Calculated properties

- silver thiophosphate in No. 31, +0.5% isotropic strain within the (100) plane: PBEsol theoretical Eg (direct) 0.946 eV [experiment: unstrained Ag3PS4 (Pmn21): optical gap = 2.43 eV (at room temperature, by diffuse reflectance)]
- CsAcSeTe in No. 160: PBEsol+SOC theoretical bandgap energy 1.63 eV